Computed values

the Cu₂ZnSiSe₂S₂ (100) surface in C2 was studied in HSE06, as a correction to r2SCAN+rVV10, where its HSE06 E_vac − E_VBM at the most stable surface equals 5.25 eV and its HSE06 electron affinity equals 3.15 eV.

Within HSE06, as a correction to r2SCAN+rVV10, the RbInO (31-1) surface in C2/m (remark: about 0.3 eV more on a face of like energy) is found to have a HSE06 E_vac − E_VBM at the most stable surface of 2.86 eV and a HSE06 electron affinity of 1.69 eV.

Within HSE06, as a correction to r2SCAN+rVV10, the AgHg₂InTe₄ (001) surface in I-42m is found to have a HSE06 E_vac − E_VBM at the most stable surface of 5.11 eV and a HSE06 electron affinity of 4.53 eV.

Within HSE06, as a correction to r2SCAN+rVV10, the (110) surface of Y3Si6N11 in P4bm (remark: a learned potential puts a cut that couldn't be used 0.46 J/m² lower) is found to have a HSE06 E_vac − E_VBM at the most stable surface of 4.28 eV and a HSE06 electron affinity of -0.02 eV.

Within HSE06, as a correction to r2SCAN+rVV10, the (21-3) facet of BGGS (BaGa₂GeS₆) in P1 (remark: from the mean of two faces 0.3 eV apart; a learned potential puts a cut that couldn't be used 0.18 J/m² lower) is found to have a HSE06 E_vac − E_VBM at the most stable surface of 7.05 eV and a HSE06 electron affinity of 3.28 eV.

the wurtzite cadmium(II) sulfide (10-10) surface was studied in HSE06, as a correction to r2SCAN+rVV10, where its HSE06 E_vac − E_VBM at the most stable surface equals 6.71 eV and its HSE06 electron affinity equals 4.43 eV. Experimentally, CdS (P63mc) has an ionisation energy of 7.26 eV (photoemission) and an electron affinity of 4.8 eV (single crystal, photoemission).

the YWB₄ (211) surface in Pbam was studied in HSE06, as a correction to r2SCAN+rVV10 (remark: about 0.6 eV less on a face of like energy), where its HSE06 E_vac − E_VBM at the most stable surface equals 4.42 eV and its HSE06 electron affinity equals 4.01 eV.

Within HSE06, as a correction to r2SCAN+rVV10, the ordered Mg₀.₂₅Cd₀.₇₅S (010) surface in Pmn2₁ is found to have a HSE06 E_vac − E_VBM at the most stable surface of 6.95 eV and a HSE06 electron affinity of 4.09 eV.

Within HSE06, as a correction to r2SCAN+rVV10, the (110) facet of copper aluminum telluride (CuAlTe₂) in I-42d is found to have a HSE06 E_vac − E_VBM at the most stable surface of 5.41 eV and a HSE06 electron affinity of 3.16 eV.

the Y₃GaO₆ (110) surface in Cmc2₁ was studied in HSE06, as a correction to r2SCAN+rVV10, where its HSE06 E_vac − E_VBM at the most stable surface equals 6.24 eV and its HSE06 electron affinity equals 0.80 eV.

Within HSE06, as a correction to r2SCAN+rVV10, the LiGe₂N₃ (110) surface in Cmc2₁ (remark: about 0.4 eV more on a face of like energy) is found to have a HSE06 E_vac − E_VBM at the most stable surface of 6.50 eV and a HSE06 electron affinity of 2.09 eV.

the SbAsSe₃ (001) surface in Pnma was studied in HSE06, as a correction to r2SCAN+rVV10, where its HSE06 E_vac − E_VBM at the most stable surface equals 5.23 eV and its HSE06 electron affinity equals 4.37 eV.